Calculated properties

Cu2BaSiSe4 in I222, +0.8% uniaxial deformation along [100] by SevenNet-0 (machine-learned potential) -> atomic volume 25.5 Å³/atom
NbSiSe in P4/nmm, biaxial ε∥ = -0.8%, (001) plane by r2SCAN+D3(BJ) -> atomic volume 18.0 Å³/atom
Mo3Nb3SiGe in R3 by HISS -> atomic volume 15.4 Å³/atom
sodium scandium hydride (Na2ScH5) in P4/mmm by r2SCAN0 -> atomic volume 15.9 Å³/atom
Cu4P6N12O in I-43m by PBEsol -> atomic volume 11.1 Å³/atom
C18H10Cl2O2S2 in P-1, -3.6% uniaxial deformation along [100] by rVV10 -> atomic volume 10.8 Å³/atom [experiment: unstrained C18H10Cl2O2S2 (P-1): volume 11.20 Å³/atom (130 K, diffraction)]
HfPoSe4 in P2/m by r2SCAN+rVV10 -> atomic volume 27.6 Å³/atom
ordered SnHgSe0.5Te1.5 in I4/mmm by PET-OMAD-S (machine-learned potential) -> atomic volume 27.7 Å³/atom